crystal & space group & case & functional & remark & result & measured \\
\hline
CaRhAl$_{5}$ & P4/mmm, #123 & - & HSE06 hybrid DFT & - & average volume per atom 18.1 Å³ per atom & - \\
β-cristobalite SiO$_{2}$ & I$\bar{4}$2d, #122 & - & Tersoff (force field) & - & average volume per atom 15.9 Å³ per atom & SiO2 (P3221): volume 12.55 Å³/atom (diffraction) \\
ScV3O6 & R3 & - & HSE06 hybrid DFT & doubtful & computed E$_{gap}$ 1.75 eV & - \\
Ba$_{2}$SrSnO & P4/mmm, #123 & - & r2SCAN meta-GGA & - & average volume per atom 31.0 Å³ per atom & - \\
NaZn2AlTe4 & I-42m & - & DFT (PBEsol) & - & second-order elastic constant C$_{13}$ 33.52 GPa; second-order elastic constant C$_{33}$ 48.00 GPa; second-order elastic constant C$_{44}$ 13.33 GPa; ν (Hill average) 0.365; longitudinal acoustic velocity (polycrystalline average) 3.403 km s⁻¹; S-wave velocity of the polycrystalline material 1.567 km s⁻¹ & - \\
ScLaZnIn & F$\bar{4}$3m, #216 & - & DFT (PBEsol) & without LO-TO splitting & highest phonon wavenumber at q = 0 (without LO–TO splitting) 161 cm^-1 & - \\
Ni6InSb & P-6m2 & on the lattice of Pd6InSb & HSE06 hybrid DFT & - & computed E$_{gap}$ 0.00 eV & - \\
TaRhZn$_{2}$ & P4mm, #99 & - & r2SCAN meta-GGA & - & mass per unit volume 11.66 g/cc; average nearest-neighbor distance ⟨d$_{NN}$⟩ 2.635 Å; a-axis length 2.984 Å; length of lattice vector c 6.632 Å; Rh-site bond length averaged over the 12 nearest neighbours 2.763 Å & - \\
ZnSiSe3 & R-3 & - & HSE06 hybrid DFT & - & K$_{0}$ 29 GPa & - \\
HfSSe & P3m1, #156 & under biaxial strain of +2% in the (0001) plane & DFT-LDA & - & computed E$_{gap}$ 0.51 eV & - \\
SnHgRb$_2$Te$_4$ & No. 121 & - & DFT-LDA & - & computed E$_{gap}$ 0.00 eV & - \\
Rb2SbF5 & Cmcm & - & TPSSh & - & computed E$_{gap}$ 5.79 eV & - \\
zircon-type TiSiO$_{4}$ & - & - & PET-OMat-S+D3(BJ) (machine-learned potential) & - & average κ$_{L}$ at 300 K 9.158 W/m·K; phonon thermal conductivity κ$_{ph}$ in the plane normal to c at 300 K 9.369 W/m·K; κ$_{L}$ along the c axis at 300 K 8.738 W/m·K; isotropic average of the lattice thermal conductivity tensor at 300 K in the absence of isotopic disorder 9.215 W/m·K & - \\
La$_{2}$LuY$_{3}$Bi$_{6}$ & C2/m, #12 & - & HISS & - & average volume per atom 32.9 Å³ per atom & - \\
GaO & Immm & - & DSH & - & computed E$_{gap}$ 3.88 eV & - \\
PtSn$_{2}$ & I4/mcm, #140 & - & r2SCAN meta-GGA & - & mass per unit volume 11.34 g/cc; average nearest-neighbor distance ⟨d$_{NN}$⟩ 2.880 Å; a-axis length 6.619 Å; length of lattice vector c 5.784 Å; Pt-site bond length averaged over the 10 nearest neighbours 2.882 Å & - \\